* BiSb₃SeTe₅ (space group Cm, No. 8): r²SCAN+D3(BJ)-ATM atomic volume 33.1 Å³/atom
* Ni₂CuSn intermetallic (space group F4̄3m, No. 216), P = 1.5 GPa: optB86b-vdW atomic volume 13.1 Å³/atom; vs experiment: Ni2CuSn (Fm-3m) at ambient pressure: volume 13.05 Å³/atom (diffraction)